crystal; space group; case; method; remark; result; measured
Ge1 Si2; P3m1, trigonal; -; r2SCAN meta-GGA; -; bulk elastic modulus 89 GPa; -
Ga1 P1 S1 Zn1; R3m, rhombohedral; -1.5% biaxial strain in (0001), no Poisson relaxation; r2SCAN meta-GGA; -; computed energy band gap 2.16 eV; -
chalcopyrite magnesium silicon arsenide; -; -; revPBE+D3; without LO-TO splitting; top zone-centre optical mode 403 cm⁻¹; -
As1 In4 P2 Sb1; Pm, monoclinic; -; DFT-LDA; doubtful: it includes the strain energy of another functional's geometry; formation enthalpy -0.14 eV/atom; -
Mg4 S1 Se1 Te2; Cm, monoclinic; -; DFT (PBEsol); -; computed minimum direct energy gap 1.509 eV; -
ordered Mg0.5Zn0.5O; P3m1, trigonal; (0001) biaxial strain, ε = +3%; PBE0@PBE; -; computed minimum direct energy gap 4.244 eV; Mg0.5Zn0.5O (alloy, P63mc): band gap = 4.5 eV (film)
Cd1 Pb1 Se1 Te1; P3m1, trigonal; -; DFT (PBEsol); -; lowest optical-branch frequency at the BZ center (negative for an imaginary mode) 17.00 cm⁻¹; -
Br1 C2 I1 Y2; -; ultrathin sheet, uniaxially strained in-plane by -1.5%, normal to a shortest lattice vector; DFT (PBE); doubtful; E_vac − EF 4.51 eV; -
Al1 Cu1; R-3m, rhombohedral; -; DFT (PBE); -; "crystallographic density Dx 5.440 g cm⁻³; mean nearest-neighbor separation 2.612 Å; lattice parameter along the a axis 2.784 Å; unit-cell edge length c 12.35 Å; mean Cu-site bond distance (CN = 12) 2.698 Å"; Al1 Cu1 (η, C2/m): density = 5.31 g/cm³
Al5 V2; P4/mbm, tetragonal; (001) biaxial strain, ε = -0.5%; DFT (PBE); -; computed energy band gap 0.00 eV; -
La5Sb3; P63/mcm; -; r²SCAN+D3(BJ); doubtful: it includes the strain energy of another functional's geometry; formation enthalpy -1.19 eV/atom; formation enthalpy = -853.7 kJ/mol (300 K, direct-reaction isoperibol calorimetry)
WN; P63mc; +3% shear strain between [0001] and [1-100]; DFT (PBEsol); -; "N(E) within ~0.2 eV of EF 0.673 states/eV per atom; mean carrier speed at the Fermi energy 3.877 10⁵ m/s; ΔE vs. the undeformed cell 2.094 meV per atom; shear stress σs 1.875 GPa"; -